With DFT-PBEsol, we obtain for AgCuO (P4$_3$22) (remark: doubtful: the gap is so narrow that the bands may be inverted) an electron effective mass m* of 0.95 mₑ.
Calculations on ordered Ge$_{0.2}$Si$_{0.8}$ (C2/m) (uniaxially strained by +1% along [010]) with GFN1-xTB (tight binding) yield an electron effective mass m* of 0.37 mₑ.
Calculations on ordered Mg$_{0.25}$Cd$_{0.75}$SnO$_2$ (P3m1) with WC yield an electron effective mass m* of 0.71 mₑ.
With DFT (LDA), we obtain for ordered Mg$_{0.5}$Zn$_{0.5}$O (C2/m) (-3.6% [100] uniaxial strain, lateral dimensions fixed) an electron effective mass m* of 0.29 mₑ.
Calculations on PbSnHfTiO6 (F-43m) with LAK yield an electron effective mass m* of 0.87 mₑ.
With DFT-r2SCAN, we obtain for ordered SrHf$_{0.5}$Ti$_{0.5}$O$_3$ (P4/mmm) an electron effective mass m* of 0.70 mₑ.
Calculations on ordered Cd$_{0.5}$Zn$_{0.5}$S (P$\bar{4}$m2) (uniaxially strained by +1% along [110]) with DFT-PBE yield an electron effective mass m* of 0.16 mₑ.
Calculations on ordered W$_{0.5}$Mo$_{0.5}$S$_{0.75}$Se$_{1.25}$ (Cm) (biaxial ε$_∥$ = -1%, (100) plane) with GFN1-xTB (tight binding) (remark: doubtful) yield an electron effective mass m* of 0.92 mₑ.
With PBE+D3, we obtain for ordered In$_{0.5}$Ga$_{0.5}$P (Cm) (P = 2 GPa) an electron effective mass m* of 0.09 mₑ. Measurements on In0.5Ga0.5P (alloy, F-43m) find an electron mass of 0.092 m_e (film, optically detected cyclotron resonance).
With DFT-PBE, we obtain for LiSbS$_3$ (R3c) (remark: doubtful) an electron effective mass m* of 0.59 mₑ.
With GLLB-SC, we obtain for ordered PbS$_{0.75}$Se$_{0.25}$ (Pm) an electron effective mass m* of 0.20 mₑ.
With DFT-PBE, we obtain for Hf3SnS8 (I-42m) an electron effective mass m* of 0.61 mₑ.
Calculations on ZnSO4 (F-43m) (at 6 GPa) with DFT-PBE yield an electron effective mass m* of 0.54 mₑ.
With vdW-DF2, we obtain for Ba$_2$SrTi$_3$O$_9$ (P$\bar{3}$m1) (-3% [11$\bar{2}$0] uniaxial strain, lateral dimensions fixed) an electron effective mass m* of 0.59 mₑ.
With DFT-PBE, we obtain for chalcopyrite CdSiAs$_2$ an electron effective mass m* of 0.04 mₑ.
With vdW-DF-C09, we obtain for Sr2ZrHfO6 (I4/m) an electron effective mass m* of 0.66 mₑ.
Calculations on TaVO$_5$ (P2$_1$/m) (under +2.25% shear between [100] and [010]) with DFT-PBEsol (remark: doubtful) yield an electron effective mass m* of 3.66 mₑ.
With DFT-r2SCAN, we obtain for PbCaSb4O12 (P-31m) an electron effective mass m* of 0.41 mₑ.
Calculations on Cu2GaAlS4 (I-4) (+2.25% biaxial strain in the (001) plane) with vdW-DF2 yield an electron effective mass m* of 0.16 mₑ.
Calculations on BP (P$\bar{6}$m2) with GLLB-SC yield an electron effective mass m* of 0.36 mₑ. When BP (zincblende, F-43m) is measured, the electron mass is 0.67 m_e (300 K).
Calculations on Sr2GaSbO6 (P4/mbm) with vdW-DF-cx yield an electron effective mass m* of 0.27 mₑ.
Calculations on W2SSeTe2 (P3m1) (-1.5% biaxial strain in the (0001) plane) with rev-vdW-DF2 yield an electron effective mass m* of 0.52 mₑ.
With DFT-r2SCAN, we obtain for Cd3HgS4 (P3m1) an electron effective mass m* of 0.11 mₑ.
Calculations on GaAl$_2$As$_2$P (Cm) (uniaxially strained by +3.6% along [100]) with DFT-PBE (remark: doubtful) yield an electron effective mass m* of 0.36 mₑ.